(ClO2)BF4 (Cc): calculated and measured properties

### Volume
| source | value | notes |
|---|---|---|
| r2SCAN+D4 | 12.85 Å³/atom | calculated |
| r2SCAN+rVV10 | 12.45 Å³/atom | calculated |
| measured | 14.11 Å³/atom | diffraction |